DFT results

With PBEsol, we obtain for rhombohedral GeSb<sub>2</sub>Te<sub>4</sub> [No. 166] (biaxially strained by -2.4% in the (0001) plane) (remark: doubtful) an electronic DOS in a window of about ±0.2 eV centered on the Fermi energy of 0.349 states/eV per atom. Calculations on rhombohedral CdSnS<sub>2</sub> [No. 160] (-1.5% strain applied along the [1-100] axis) with LDA (remark: doubtful: the gap is so narrow that the bands may be inverted) yield a hole eff. mass (directional harmonic avg.) of 0.210 m_0. Calculations on cubic CoGe with PBE yield a cell volume per atom of 12.5 A^3/atom. With PBE, we obtain for tetragonal K<sub>2</sub>CuFeH<sub>6</sub> [No. 123] an electronic DOS in a window of about ±0.2 eV centered on the Fermi energy of 0.449 states/eV per atom, a spin polarisation in the vicinity of the Fermi level of -78.49 % and a largest local spin magnetic moment μ<sub>spin</sub> of 1.659 μ_B. With SevenNet-0 (machine-learned potential), we obtain for monoclinic SiCO<sub>4</sub> [No. 3] (+4.5% (001) biaxial strain, out-of-plane dimension fixed) a strain energy per atom of 24.66 meV atom⁻¹ and a mean in-plane stress σ<sub>∥</sub> (positive = tensile) of 8.274 GPa. With PBEsol, we obtain for monoclinic Li<sub>2</sub>VO<sub>3</sub> [No. 9] (remark: doubtful: it includes the strain energy of another functional's geometry) a ΔH<sub>f</sub> of -2.35 eV/atom. Calculations on rhombohedral Na<sub>3</sub>Li<sub>2</sub>CoF<sub>8</sub> [No. 166] with PBE+U yield a largest local spin magnetic moment μ<sub>spin</sub> of 3.250 μ_B. Calculations on L11 NiCu [R-3m] with PBE (remark: doubtful: it includes the strain energy of another functional's geometry) yield a ΔH<sub>f</sub> of 0.03 eV/atom. Calculations on rock-salt RbF [Fm-3m] with PBE0 yield a calculated E<sub>g</sub>^dir of 8.261 eV. As measured, RbF (Fm-3m) has a band gap of 10.4 eV. Calculations on ScGaN2 [P-4m2] (+3% uniaxial strain along [100]) with PET-OMat-S (machine-learned potential) yield a cell volume per atom of 13.4 A^3/atom. With PBEsol, we obtain for cubic perovskite CaTiO<sub>3</sub> (under an applied pressure of 1.5 GPa) an electron band mass of 0.53 m_0. With rVV10, we obtain for monoclinic CoI<sub>2</sub> [No. 12] (remark: doubtful: the cell's symmetry or starting geometry may have kept it from a lower structure) a net magnetization of 0.03 Bohr magnetons per atom. With WC, we obtain for a sheet of PtTe2 an E<sub>vac</sub> − E<sub>CBM</sub> of 4.08 eV. With r2SCAN+D3(BJ), we obtain for tetragonal HgBr [No. 139] (+1.6% strain applied along the [100] axis) a hole eff. mass (directional harmonic avg.) of 0.719 m_0, a strain energy per atom of 0.035 meV atom⁻¹ and a tension-positive uniaxial stress of 0.029 GPa. Calculations on rhombohedral ZnGeN<sub>2</sub> [No. 160] (under an applied pressure of 7.5 GPa) with PBEsol yield an a-axis lattice constant of 3.139 angstrom, a c-axis lattice parameter of 15.54 angstrom, a calculated density of 6.236 g/cc, a ⟨d<sub>NN</sub>⟩ of 1.852 angstrom, a longest N–X distance (X = first-shell neighbor) of 2.035 angstrom and a relative volume variation of -4.075 %. Calculations on tetragonal Ge [No. 139] with GFN1-xTB (tight binding) yield a cell volume per atom of 25.5 A^3/atom. Experimentally, Ge (Fd-3m) has a volume of 22.63 Å³/atom (298 K, diffraction). With PBEsol, we obtain for Sr3HfSnO7 [I4mm] an electron band mass of 0.43 m_0. Calculations on hcp Pd [P63/mmc] with PBE yield a lowest q = 0 optical phonon frequency ν<sub>opt</sub> (minus sign if imaginary) of 65.72 1/cm. Calculations on orthorhombic Ag<sub>3</sub>Zn<sub>3</sub>Ge<sub>2</sub> [No. 25] (biaxially strained by +2.4% in the (001) plane) with PBE yield an electronic DOS in a window of about ±0.2 eV centered on the Fermi energy of 0.365 states/eV per atom, a strain energy per atom of 3.328 meV atom⁻¹ and a mean in-plane stress σ<sub>∥</sub> (positive = tensile) of 1.256 GPa. With PBEsol, we obtain for trigonal Ti<sub>2</sub>CrN<sub>3</sub> [No. 164] a cell volume per atom of 9.0 A^3/atom. Calculations on monoclinic Ag<sub>4</sub>GeCS<sub>6</sub> [No. 8] with HSE06@PBE yield a calculated E<sub>g</sub>^dir of 1.536 eV. With r2SCAN, we obtain for orthorhombic HfTi<sub>3</sub>N<sub>4</sub>Cl<sub>4</sub> [No. 35] an electron band mass of 0.50 m_0. Calculations on monoclinic Si<sub>4</sub>Ge<sub>3</sub>Sn [No. 6] (+2% (001) biaxial strain, out-of-plane dimension fixed) with PET-OMat-S (machine-learned potential) yield a strain energy per atom of 9.172 meV atom⁻¹ and a mean in-plane stress σ<sub>∥</sub> (positive = tensile) of 3.012 GPa. Calculations on trigonal MgZn<sub>5</sub>S<sub>6</sub> [No. 156] with PET-OMat-S (machine-learned potential) yield a ΔH<sub>f</sub> of -0.91 eV/atom.